| Formula | Symmetry | Case | measured | Functional | Formation energy [eV/atom] |
|---|---|---|---|---|---|
| Ag3GaSnO5 | C2/m, no. 12 | - | - | r²SCAN+rVV10 | -1.2 |
| Cu2CTe3 | P1, no. 1 | - | - | r²SCAN+rVV10 | 0.0 |
| Sn3Bi2 | I4/mmm, no. 139 | - | - | r²SCAN+rVV10 | 0.2 |
| Pt2CrTiO6 | Pm, no. 6 | - | - | r²SCAN+U | -1.8 |
| Mo3PN4 | R3m, no. 160 | - | - | r²SCAN+rVV10 | -0.6 |
| MnTaNb2S6 | Cmcm, no. 63 | - | - | r²SCAN+rVV10 | -1.3 |
| VCu2Zn | P4/mmm, no. 123 | - | - | r2SCAN | -0.1 |
| GaSnTaO6 | P312, no. 149 | - | - | r²SCAN+rVV10 | -2.4 |
| LiMnSe2 | P-31m, no. 162 | - | - | r2SCAN | -1.0 |
| Pd5Te4 | P21/c | - | - | r²SCAN+rVV10 | -0.3 |
| CaCu3Al2Os2O12 | Pn-3, no. 201 | spin-paired calculation | - | r²SCAN+U | -1.8 |
| KAl2TaO6 | C2/m, no. 12 | - | - | r2SCAN | -3.1 |
| Zn3AsON3 | Cm, no. 8 | - | - | r2SCAN | -0.5 |
| Zn10W3O16 | P3 | no spin | - | r2SCAN | -1.6 |
| Bi2Ni2S5 | P2_1/m, no. 11 | - | - | r²SCAN+rVV10 | -0.4 |
| ZnPdV2O6 | C2/m, no. 12 | - | - | r²SCAN+U | -1.8 |
| Hf3BN5 | Pbam, no. 55 | - | - | r2SCAN | -1.7 |
| MgCoCuZn2As3 | P2_1/m, no. 11 | - | - | r²SCAN+rVV10 | -0.2 |
| BaGe2NbN5 | P2_1/c, no. 14 | - | - | r²SCAN+rVV10 | -0.8 |
| La3B2 | P4/mbm, no. 127 | - | - | r2SCAN | -0.3 |
| Ca2Pt2O5 | P21/m | - | - | r2SCAN | -1.8 |
| Cs7Sn7SbSe12 | R3, no. 146 | - | - | rev-vdW-DF2 | -0.7 |
| Sr2MgGe2O7 melilite | - | - | - | r2SCAN | -2.6 |
| NaGaTe2 | I-42d, no. 122 | - | - | HSE06 | -0.7 |
| LiCo2O4 | Fd-3m | - | - | r2SCAN | -1.5 |
| Ni3Cu | P6_3/mmc, no. 194 | - | - | r2SCAN | 0.1 |
| MgCo4NiSi2 | P4/mmm, no. 123 | - | - | PBEsol | -0.3 |
| MgNi2Pd5 | P4/mmm | - | - | r2SCAN | -0.2 |
| Ba2InCrN4 | P-1 | - | - | r2SCAN | -0.7 |
| CaSi2O5 | Pbam, no. 55 | - | CaSi2O5 (P-1): formation enthalpy -2483 kJ/mol, or -3.217 eV per atom (by high-temperature oxide melt calorimetry) | r2SCAN | -3.0 |
| BiCoGeO5 | P2_1/c, no. 14 | - | - | r²SCAN+U+rVV10 | -1.5 |
| BaMo2O6 | P-1, no. 2 | - | - | r2SCAN | -2.5 |